First-principles data

Experimentally, MgZnO2 (alloy, P63mc) has a band gap of 4.5 eV (film). PBE0@PBE gives MgZnO2 (R3m) (-1% biaxial strain in the (10-10) plane) a computed minimum direct band gap of 4.095 eV.

Measurements on ZrO2 (tetragonal, P42/nmc) find a smallest direct gap of 5.87 eV (film, nanostructure, 5 nm layers in Al2O3 nanolaminate, Al2O3 absorption subtracted, optical transmission and reflection). HSE06@PBE gives ZrO₂ (P4₂/nmc, no. 137) (uniaxially strained by +1.6% along [100]) a computed minimum direct band gap of 6.117 eV.